In the lab, Cd0.6Zn0.4Se (alloy, hexagonal wurtzite, P63mc) shows a band gap of 2.2 eV (film, 300 K, optical transmission). When Cd3Zn2Se5 (space group I-4m2, No. 119) is calculated with DD-r2SCANH, the calculated band gap is 1.95 eV.
When GaBNSb (space group P3m1, No. 156) (at p = 1.5 GPa) is calculated with rev-vdW-DF2, the calculated band gap is 0.00 eV.
We ran r2SCAN on Fe4Pd4Pt5 (space group I4/m, No. 87) (at the lattice parameters of Fe4Pd4Ni5) and found that its calculated band gap is 0.00 eV.
When SrSc2S3O (space group Cmc21) (+0.75% biaxial strain in the (001) plane) is calculated with optB88-vdW, the calculated band gap is 1.01 eV.
When HfAuCuIn (space group F-43m, No. 216) is calculated with vdW-DF3-opt2, the calculated band gap is 0.00 eV.
We ran mTASK on SrRuTeO6 (space group P312) (-1.5% biaxial strain in the (0001) plane) and found that its calculated band gap is 0.61 eV.
When CsGaTe2 (space group Ama2, No. 40) is calculated with r2SCANh, the calculated band gap is 2.30 eV.
When CeNiAlGa3 (space group Cmcm, No. 63) (at the lattice parameters of CeNiAlSi3) is calculated with HSE06 (remark: doubtful: it relaxed to a cell whose proportions differ from the given one's by over 8%), the calculated band gap is 0.00 eV.
When Hf3TiRh4Si4 (space group Cm, No. 8) is calculated with HSE06, the calculated band gap is 0.00 eV.
We ran r2SCAN+rVV10 on PdSe2F2 (space group P-1, No. 2) and found that its calculated band gap is 0.43 eV.
We ran r2SCAN on Ta3Ni (space group Cmmm, No. 65) (at p = 8 GPa) and found that its calculated band gap is 0.00 eV.
When Cu4ZnGe (space group P-1, No. 2) is calculated with PBEsol (remark: doubtful: it relaxed to a cell whose proportions differ from the given one's by over 8%), the calculated band gap is 0.00 eV.
When KBaP (space group F-43m) (-1.2% biaxial strain in the (110) plane) is calculated with HSE06, the calculated band gap is 1.80 eV.
We ran HSE06 on Cd5S3Se2 (space group Immm, No. 71) and found that its calculated band gap is 0.65 eV.
When Li2PbNb2O7 (space group I4/mmm, No. 139) is calculated with SCAN, the calculated band gap is 1.92 eV.
We ran GFN1-xTB (tight binding) on ZrTi5S8 (space group Cmmm, No. 65) ([001] axis strained uniaxially by -3%) and found that its calculated band gap is 0.00 eV.
When NaMgSbI6 (space group P312, No. 149) is calculated with PBEsol, the calculated band gap is 2.28 eV.
When AuAsSe (space group P21/m) is calculated with PBEsol, the calculated band gap is 0.00 eV.
When Ga3Al2As2Sb3 (space group I-4m2) is calculated with HSE06, the calculated band gap is 0.96 eV.
When SrTa4O11 (space group P6322) (at 4 GPa) is calculated with ωB97X, the calculated band gap is 10.30 eV.
When Ce2Ir3PdSi4 (space group P-4m2, No. 115) (at p = 2.5 GPa) is calculated with r2SCAN, the calculated band gap is 0.00 eV.
In the lab, unstrained La4Ti3O12 (R-3) shows a band gap of 3.95 eV (powder, diffuse reflectance onset). When La4Ti3O12 (space group R-3, No. 148) ([11-20], [1-100] shear strain component = +5.4%) is calculated with HSE06, the calculated band gap is 4.38 eV.
When CSe2 (space group P42/mnm) is calculated with rMGGAC, the calculated band gap is 2.67 eV.
We ran PBEsol on CsBS2 (space group Immm, No. 71) and found that its calculated band gap is 2.46 eV.